DFT results

## CsLaSi<sub>4</sub> in Pmmm
SCAN results
remark: doubtful: it includes the strain energy of another functional's geometry
formation energy from the elements: -0.3 eV per atom

## HfZrTi<sub>2</sub>NbN<sub>5</sub> in Imm2, +2% [010] uniaxial strain
vdW-DF-cx results
calculated band gap: 0.0 eV

## molybdenum rhenium sulfide Mo3ReS8 in Pmm2, +1.5% uniaxial strain along [010], other dimensions held
GFN1-xTB (tight binding) results
remark: doubtful: it relaxed to a cell whose proportions differ from the given one's by over 8%
calculated band gap: 0.0 eV

## NbW2MoSe8 in P-6m2, -1.5% biaxial strain in the (0001) plane
PBE+D3(BJ) results
lattice strain Δd/d<sub>0</sub> of the (0001) planes: 0.611 %

## SmCe in P4/mmm
PET-OMat-S (machine-learned potential) results
lowest zone-center optical phonon frequency (negative if imaginary): 79.09 cm-1

## Co<sub>2</sub>IrNiAs<sub>2</sub> in P-62m
LDA results
largest local spin magnetic moment μ<sub>spin</sub>: 0.459 μ_B

## AgCuAl4 in P4/mmm
PET-OMAD-S (machine-learned potential) results
G<sub>H</sub>: 34.02 GPa
E<sub>VRH</sub>: 89.98 GPa
C<sub>11</sub>: 163.3 GPa
C<sub>12</sub>: 24.75 GPa
C<sub>13</sub>: 70.71 GPa
C<sub>33</sub>: 103.0 GPa

## ordered GaP<sub>0.5</sub>As<sub>0.5</sub> in P3m1, +1.5% shear deformation between [11-20] and [1-100]
PBEsol results
effective mass of electrons: 0.15 m_e

## ScVZn<sub>2</sub> in P4/mmm, +3.6% shear deformation between [100] and [001]
LDA results
magnetization M: 0.2 μB per atom

## AlB<sub>2</sub>N<sub>3</sub> in Fmm2
GW (G0W0 from PBE) results
calculated band gap: 4.3 eV

## ordered Sn<sub>0.5</sub>GeSi<sub>1.5</sub>N<sub>4</sub> in C2
PBEsol results
remark: without LO-TO splitting
highest optical phonon frequency at Γ: 940 cm-1

## 3C-carborundum in F-43m
PW91 results
calculated band gap: 1.4 eV
expt.: band gap = 2.3 eV (β (cubic, 3C))

## EuPtGa in Pnma
PBE+U results
largest local spin magnetic moment μ<sub>spin</sub>: 6.730 μ_B

## BaSrRuTiO<sub>6</sub> in I-4m2
PBE results
magnetization M: 0.2 μB per atom

## ZrNbBSi in R3m
PW91 results
DOS near E<sub>F</sub> (about ±0.2 eV): 0.381 states/eV per atom
Fermi-surface average of v<sub>F</sub>: 3.810 10⁵ m/s

## Ti2TaNi2PdGe3 in Amm2
PBE results
remark: doubtful: the average over energy may be far from the value at the Fermi level itself, and can even change the other way
DOS near E<sub>F</sub> (about ±0.2 eV): 0.528 states/eV per atom

## Ti<sub>5</sub>Te<sub>4</sub> in I4/m
PBEsol results
average volume per atom: 21 Å³ per atom
expt.: volume = 21.65 Å³/atom (diffraction)

## Na<sub>4</sub>Ca<sub>2</sub>CS<sub>2</sub> in P4/mmm
PBE results
formation energy from the elements: -0.3 eV per atom

## SbNbO4 in Cmmm
r2SCAN results
effective mass of electrons: 0.25 m_e

## Ta<sub>2</sub>NbWCo<sub>12</sub> in I4/mmm, +0.8% biaxial strain parallel to (001)
PBEsol results
lattice strain Δd/d<sub>0</sub> of the (001) planes: -0.737 %

## TaHfSi in P3<sub>2</sub>12
MS2 results
remark: doubtful: it includes the strain energy of another functional's geometry
formation energy from the elements: -0.2 eV per atom

## VS<sub>2</sub> (vanadium(IV) sulfide), freestanding sheet
LDA results
remark: doubtful
work function: 6.3 eV

## ordered Ge<sub>1.5</sub>Si<sub>1.5</sub>N<sub>4</sub> in P-6, -1% biaxial strain parallel to (0001)
PBE results
calculated minimum vertical band gap: 3.159 eV

## alpha-Al2O3 in R-3c
PET-MAD-S 1.6 (machine-learned potential) results
bulk modulus B: 239 GPa
expt.: bulk modulus = 251 GPa (corundum, adiabatic)